Formula, Space group, System, Method, Remark, Result, expt.
cubic NiPtSi, F-43m, at 20 GPa, revPBE, -, calculated band gap 0.00 eV, "NiPtSi (P-62m) at ambient pressure: band gap 0 eV (metallic, no gap)"
trigonal RuMo3CN3, P3m1, -, SevenNet-l3i5 (machine-learned potential), without LO-TO splitting, highest phonon wavenumber at q = 0 (without LO–TO splitting) 700 1/cm, -
monoclinic HfTi2O5, Cm, -2.4% biaxial strain in the (001) plane, DFT-r2SCAN, -, volume per atom 11.4 Å^3/atom, -
PbSrTi2O6, Fm-3m, +2% uniaxial strain along [001], DFT-r2SCAN, -, volume per atom 12.2 Å^3/atom, -
trigonal Al3GaIn2N6, P31m, P31m order with 33% unlike pairs, PBEsol+D3(BJ), doubtful: it includes the strain energy of another functional's geometry, enthalpy of formation -0.78 eV/atom, -
hexagonal AgK5S3, P-62m, "+3% biaxial strain in the (0001) plane, other dimensions held", DFT (LDA), -, calculated band gap 1.10 eV, -
tetragonal TiHfO4, I-4m2, "-2.4% biaxial strain in the (001) plane, other dimensions held", MACE-MPA-0 (machine-learned potential), without LO-TO splitting, highest phonon wavenumber at q = 0 (without LO–TO splitting) 689 1/cm, -
tetragonal AlLaCaO4, I4mm, -, SevenNet-l3i5 (machine-learned potential), -, lowest zone-center optical phonon frequency (negative if imaginary) 122.2 1/cm, -